Simulation summary

compound  space group  system  theory  result  experiment
Sr3Th6Sn2Bi3Sb4  P31m  -  r2SCAN+rVV10  magnetic moment 0.00 μB/atom  -
Pd5Se4  P42/m  (110) surface  BEEF-vdW, on RPBE's structures  adsorption energy of C by BEEF-vdW 3.00 eV; adsorption energy of CH3 by BEEF-vdW 0.68 eV; adsorption energy of C less that of CH3 by BEEF-vdW 2.32 eV  -
titanium vanadium molybdenum oxide TiV4MoO9  P3  -  hybrid DFT (HSE06)  computed band gap 1.50 eV  -
Mn3Co8Si5  Pm-3m  -  DFT (r2SCAN)  energy of the cheapest swap of two unlike atoms -0.03 eV  -
Ge3Sb4O12  I-43d  -  hybrid DFT (HSE06)  volume 15.8 Å³/atom  -
manganese niobium oxide MnNb3O6  P6322  -  DFT (r2SCAN)  formation energy -2.49 eV/atom  -
LiMgOF  P4/mmm  -  hybrid DFT (HSE06)  computed band gap 7.26 eV  -
Lu2OF4  Pmc21  -  r2SCAN+U ΔSCF, scaled to measurement  estimated energy of Ce³⁺'s lowest 4f-5d absorption 3.99 eV  -
Cd4SnGe3N8  P1  -  DFT (r2SCAN)  volume 13.7 Å³/atom  -
silver orthovanadate (Ag3VO4)  C2/c  -  hybrid DFT (HSE06)  volume 15.4 Å³/atom  volume 14.58 Å³/atom (100 K, diffraction)
Ag3Cu3P2S8  P1  -  hybrid DFT (HSE06)  formation energy -0.34 eV/atom  -
U2GeSe  C2/c  -  r2SCAN+D4  largest atomic moment 2.41 μB; magnetisation 0.00 T; size of the spin polarisation at Fermi level 0.00 %; lead of parallel spins over the best other order -11 meV per magnetic atom  -